Crystal	Space group	Case	Functional	Remark	Result	measured
B27 titanium monosilicide(001) surface	-	5.0 Å film	r²SCAN	doubtful: it includes the strain energy of another functional's geometry	γ$_{surf}$ 2.53 J/m^2	-
BaSrTiNbO6	F-43m	-	PBEsol	-	mass density 6.014 g/cc; mean nearest-neighbor separation 2.159 Å; lattice constant a 7.989 Å; average distance from Sr to its 12 nearest neighbors 2.825 Å; average distance from Ba to its 12 nearest neighbors 2.825 Å	-
hafnium silicate(10$\bar{1}$0) surface	No. 186	5.1 Å film	TPSS	-	theoretical band gap E$_g$ 4.74 eV	bulk HfSiO4 (amorphous): band gap = 6.0 eV
Ir5 Sn7	No. 107	-	PBE	doubtful	density of states within about 0.4 eV of the Fermi energy 0.370 states/eV per atom	-
aluminum phosphate(001) surface	No. 4	4.5 Å film	PBEsol	-	conduction band minimum below the vacuum level 2.80 eV	-
Al1 In3 P4	No. 215	-	r²SCANh	-	theoretical width of the largest electronic gap close to E$_F$ 2.187 eV; theoretical energy separation between the highest filled and lowest empty states 2.187 eV	Al1 In3 P4 (alloy, P63mc): band gap = 2.05 eV (nanostructure, 300 K, cathodoluminescence)
InAlN2	Pmc21	(010) surface, 5.8 Å film	CHGNet 0.3.0 (machine-learned potential)	-	γ$_{surf}$ 0.82 J/m^2	-
defect stannite zinc thiogallate	-	-	PBE+D3(BJ)	-	theoretical min. direct gap 2.178 eV	-
Al1 Ta1	No. 123	-	PBEsol	-	lattice constant a 2.806 Å; c-axis length 4.162 Å	-
ScZnInO4	R3m	(11-20) surface, 8.6 Å film	PBE	-	mean nearest-neighbor separation 2.006 Å; z$_{max}$ − z$_{min}$ of the slab's atomic positions 7.022 Å; minimum atomic pair distance r$_{min}$ 1.901 Å	-
potassium phosphide(0001) surface	No. 194	20.3 Å film	PW91	doubtful: it includes the strain energy of another functional's geometry	γ$_{surf}$ 0.21 J/m^2	-
Ba1 Mo1 S4(001) surface	No. 88	4.1 Å film	PBEsol	-	γ$_{surf}$ 0.19 J/m^2	-
Ge1 Pd2 Si1(100) surface	No. 31	3.5 Å film	PBE	-	density of states within about 0.2 eV of the Fermi energy 0.425 states/eV per atom	-
N1 Ti1 Zr1(100) surface	No. 31	6.4 Å film	PBEsol	doubtful: it includes the strain energy of another functional's geometry	γ$_{surf}$ 2.60 J/m^2	-
FeSi-type chromium monosilicide(001) surface	-	4.5 Å film	LDA	-	electron work function 4.78 eV	CrSi (P213): work function = 3.47 eV (298 K)
monoclinic lithium carbonate	-	-	PBE0@PBE	-	theoretical band gap E$_g$ 8.02 eV	optical gap = 7.5 eV (roughly, between 7.1 and 7.6 eV by the onset's assumed shape, at 295 K, by reflection electron energy loss spectroscopy)
cadmium selenide(110) surface	No. 225	6.0 Å film	PET-MAD-S 1.6 (machine-learned potential)	-	γ$_{surf}$ 0.70 J/m^2	-
Ge3 S1 Te2(010) surface	No. 8	4.0 Å film	HSE06@PBE	-	conduction band minimum below the vacuum level 3.74 eV	-
In1 N4 Sc3	No. 166	neutral Va$_\text{In}$, 32-atom cell	r²SCAN	doubtful	total magnetization of the cell 0.406 μ_B; largest local spin magnetic moment μ$_{spin}$ 0.050 μ_B	-
1T-SnSSe	-	two-dimensional structure, 1 layer	HSE06@PBE	-	theoretical band gap E$_g$ 1.61 eV	SnSSe (alloy, P-3m1): band gap = 1.59 eV (nanostructure, diffuse reflectance)
Cd2 F1 N1(11$\bar{2}$0) surface	No. 166	3.5 Å film	PBEsol	-	mean nearest-neighbor separation 2.199 Å; z$_{max}$ − z$_{min}$ of the slab's atomic positions 1.647 Å; minimum atomic pair distance r$_{min}$ 2.170 Å	-
cobalt ditelluride	No. 164	two-dimensional structure, 3 layers	vdW-DF-C09	-	cleaving energy 0.93 J/m^2	-
A-type lutetium oxide(0001) surface	No. 164	5.8 Å film	r²SCAN	doubtful: it includes the strain energy of another functional's geometry	γ$_{surf}$ 1.01 J/m^2	-
cadmium telluride	-	In$_\text{Cd}$, 1 in 16	PBE	-	energy of substitution 0.91 eV	-